fcc Ag | r2SCAN | B0 105 GPa [observed: bulk modulus = 103.6 GPa (fcc, 298 K)]
TiSn2S3Se3 [P3m1] | PBE+D3(BJ) | formation energy from the elements -0.68 eV atom⁻¹
Ru-Rh compound Ru5Rh [P-3m1], +2.4% (0001) biaxial strain | PBE | volume per atom 14.3 A^3/atom
Ag2CoP2O7 [C2/c] | PBE+U | magnetic moment per atom 0.00 Bohr magnetons per atom
Cu-Co-Ni compound Cu2Co3Ni3 [P-4m2] | SevenNet-l3i5 (machine-learned potential) | elastic constant C44 121.8 GPa
GaVC2 [P3m1], -2.25% uniaxial strain along [0001] | PBE | volume per atom 12.1 A^3/atom
Ge2TiO6 [I4/mmm] | PBEsol | volume per atom 9.1 A^3/atom
ilmenite CoTiO3, +1.5% (10-10) biaxial strain | PBE | volume per atom 10.5 A^3/atom [observed: unstrained CoTiO3 (R-3): volume = 10.27 Å³/atom (diffraction)]